Computed values

TaInMn2O6 (space group R3, no. 146)
functional: r2SCAN+U shifted to the HSE06 gap
refractive index extrapolated to infinite wavelength: 2.06
ε∞: 4.26
real refractive index (589 nm): 2.12
birefringence in the long-wavelength limit: 0.045
Δn at 589 nm: 0.050
constringence: 27

AuBa8Sb5 (space group I-4, no. 82)
functional: r2SCAN+rVV10 shifted to the HSE06 gap
refractive index extrapolated to infinite wavelength: 3.22
ε∞: 10.4
real refractive index (589 nm): 3.63
birefringence in the long-wavelength limit: 0.205
Δn at 589 nm: 0.069
photon energy hν at the 1 per micron onset of direct absorption: 1.30 eV

ZnMn2F6 (space group P42/mnm)
functional: r2SCAN+U shifted to the HSE06 gap
refractive index extrapolated to infinite wavelength: 1.50
ε∞: 2.26
real refractive index (589 nm): 1.52
birefringence in the long-wavelength limit: 0.024
Δn at 589 nm: 0.024
constringence: 69

Tb2GeNbN5 (space group Cmc2_1, no. 36)
functional: r2SCAN shifted to the HSE06 gap
refractive index extrapolated to infinite wavelength: 2.95
ε∞: 8.72
real refractive index (589 nm): 3.21
birefringence in the long-wavelength limit: 0.320
Δn at 589 nm: 0.236
photon energy hν at the 1 per micron onset of direct absorption: 1.50 eV

C6H12N2O4Pd (space group P-1, no. 2)
functional: r2SCAN+rVV10 shifted to the HSE06 gap
refractive index extrapolated to infinite wavelength: 1.72
ε∞: 2.96
real refractive index (589 nm): 1.75
birefringence in the long-wavelength limit: 0.203
Δn at 589 nm: 0.224
constringence: 39

FrHgCmSe3 (space group Cmcm, no. 63)
functional: r2SCAN+rVV10 shifted to the HSE06 gap
refractive index extrapolated to infinite wavelength: 2.47
ε∞: 6.09
real refractive index (589 nm): 2.71
birefringence in the long-wavelength limit: 0.196
Δn at 589 nm: 0.279
photon energy hν at the 1 per micron onset of direct absorption: 2.30 eV

moganite-type AlPO4 (space group P2/c)
functional: r2SCAN shifted to the HSE06 gap
refractive index extrapolated to infinite wavelength: 1.52
ε∞: 2.30
real refractive index (589 nm): 1.53
birefringence in the long-wavelength limit: 0.003
Δn at 589 nm: 0.003
constringence: 91
measured: AlPO4 (P3221): electronic permittivity 2.32 (in the basal plane, optical value quoted from Weber's handbook); AlPO4 (berlinite, P3121): refractive index 1.524 (mean of ordinary and extraordinary indices, wavelength not clearly stated)

CrFe2Cl8 (space group Cm, no. 8)
functional: r2SCAN+U+rVV10 shifted to the HSE06 gap
refractive index extrapolated to infinite wavelength: 2.01
ε∞: 4.04
real refractive index (589 nm): 2.20
birefringence in the long-wavelength limit: 0.224
Δn at 589 nm: 0.449
photon energy hν at the 1 per micron onset of direct absorption: 1.35 eV